ScAlN2 (I41/amd), (110)-plane biaxial strain: -3% | PET-OMat-S (machine-learned potential) | atomic volume 9.7 Å³/atom
La2Y2BiSb (Imma) | PET-MAD-S 1.6 (machine-learned potential) | v_t (polycrystal) 1.959 km s⁻¹ | Debye temperature Θ_D from the average sound velocity 205.5 K
W2Ru3Ag3 (Amm2) | optB86b-vdW | formation energy from the elements 0.43 eV per atom
Sn3Ge5 (Cm) | optB88-vdW | electronic density of states near the Fermi level (within about 0.2 eV) 0.081 states/eV per atom
In3Ga2As4Sb (R3m), (0001)-plane biaxial strain: +1% | r2SCAN | lowest ω_opt(Γ) (< 0 if imaginary) 30.12 1/cm
fluorite-type CoSi2 (Fm-3m), +3% biaxial strain in the (110) plane, other dimensions held | SCAN+rVV10 | electronic density of states near the Fermi level (within about 0.2 eV) 0.349 states/eV per atom | mean Fermi velocity ⟨v_F⟩ 7.410 10⁵ m/s | strain energy 29.13 meV atom⁻¹ | average in-plane stress (σ_xx + σ_yy)/2 (tensile > 0) 11.42 GPa
ZnCdO2 (P4/mmm), uniaxially strained by +2.4% along [001] | PBEsol+U | calculated E_g 0.00 eV
TiS2 (P42/mnm), at 6 gigapascals | vdW-DF3-opt2 | electronic density of states near the Fermi level (within about 0.2 eV) 0.155 states/eV per atom
C (Fd-3m), uniaxially strained by +2.4% along [111] | DD-r2SCANH | calculated minimum vertical band gap 6.584 eV; vs experiment: unstrained C (diamond, Fd-3m): smallest direct gap = 7.12 eV (natural diamond, onset of direct absorption, optical absorption)
SrPdCu2 (R-3m) | r2SCAN+SOC (remark: doubtful: it includes the strain energy of another functional's geometry) | formation energy from the elements -0.25 eV per atom
NiPt3 (Pmmm) | r2SCAN | net spin moment 0.53 Bohr magnetons per atom
Hg5Se4Te (R3m), uniaxially strained by -1.2% along [0001] | r2SCAN | lowest ω_opt(Γ) (< 0 if imaginary) 14.46 1/cm
ZrTa5C6 (P-3m1) | vdW-DF-cx | electronic density of states near the Fermi level (within about 0.4 eV) 0.302 states/eV per atom
MnCo2Ge (Fm-3m), uniaxially strained by +0.8% along [111] | MACE-MPA-0 (machine-learned potential) | lowest ω_opt(Γ) (< 0 if imaginary) 200.9 1/cm
SnGe2N4 (Imma), (010)-plane biaxial strain: +1% | PBEsol | lowest ω_opt(Γ) (< 0 if imaginary) 100.6 1/cm | mean κ_lat (T = 300 K) 22.86 W/mK | orientation-averaged phonon thermal conductivity at 300 K for isotopically pure material 23.78 W/mK
ScPt2Al3 (P6/mmm) | r2SCAN | calculated E_g 0.00 eV
Sc4RuIr3 (I4/mmm) | PET-OMat-S (machine-learned potential) | elastic stiffness coefficient c44 70.22 GPa | ν (Hill average) 0.295 | polycrystalline longitudinal elastic wave velocity v_l 4.973 km s⁻¹ | v_t (polycrystal) 2.680 km s⁻¹ | Debye temperature Θ_D from the average sound velocity 348.3 K
PtNiSi4 (R-3m) | r2SCAN | atomic volume 14.6 Å³/atom
Mg2CdSc6Hg3 (Cmmm) | HSE06 | formation energy from the elements -0.35 eV per atom
Pd2AuZn3 (P4/mmm) | HSE06 | calculated E_g 0.00 eV
Ni8Ga (I4/mmm) | PBEsol | v_t (polycrystal) 3.187 km s⁻¹ | Debye temperature Θ_D from the average sound velocity 482.8 K
GeSnS2Te2 (P3m1), on the lattice of TiSnS2Te2 | HSE06+D3(BJ) | calculated E_g 0.00 eV
HgCPN (P21/m) | r2SCAN+rVV10 | formation energy from the elements 0.30 eV per atom
CsPbIrH6 (P3m1) | PBEsol | compression modulus 21 GPa
La3Bi2Se (Immm), cell parameters taken from La3Bi2Te | r2SCAN (remark: without LO-TO splitting) | highest optical phonon frequency at Γ 127 1/cm
SnSiS2Se2 (C2) | WC (remark: doubtful) | electron effective mass 0.85 m_e
ScInAl2N4 (R-3m) | PBEsol | hole effective mass (harmonic mean over directions) 0.689 m_e | VRH shear modulus G 147.9 GPa | Hill-averaged Young's modulus 363.6 GPa | elastic stiffness coefficient c11 442.5 GPa | elastic stiffness coefficient c12 130.2 GPa
SnSb2Te4 (R-3m) | r2SCAN+SOC (remark: doubtful: it includes the strain energy of another functional's geometry) | formation energy from the elements -0.16 eV per atom; vs experiment: formation enthalpy = -143.6 kJ/mol, or -0.2126 eV/atom (powder, 298 K, EMF of concentration cells)
NaCl-type ScSe, (110)-plane biaxial strain: +0.75% | PBEsol | atomic volume 19.8 Å³/atom; vs experiment: unstrained ScSe (Fm-3m): volume = 20.09 Å³/atom (diffraction)
Ga3AlPBiAs2 (Pm) | r2SCAN | density 5.381 g/cc | mean nearest-neighbor separation 2.457 angstrom | unit-cell parameter a 5.786 angstrom | b-axis lattice constant 4.081 angstrom | unit-cell parameter c 8.179 angstrom | cell angle beta (conventional cell) 90.06 deg
Sr2Fe2OS2H2 (I4/mmm) | MACE-MPA-0 (machine-learned potential) | VRH shear modulus G 25.99 GPa | Hill-averaged Young's modulus 65.70 GPa | elastic stiffness coefficient c11 107.6 GPa | elastic stiffness coefficient c12 25.14 GPa | elastic stiffness coefficient c13 24.66 GPa | elastic stiffness coefficient c33 64.87 GPa
Sr2IrNi2 (Immm) | HSE06 (remark: doubtful: it includes the strain energy of another functional's geometry) | formation energy from the elements -0.06 eV per atom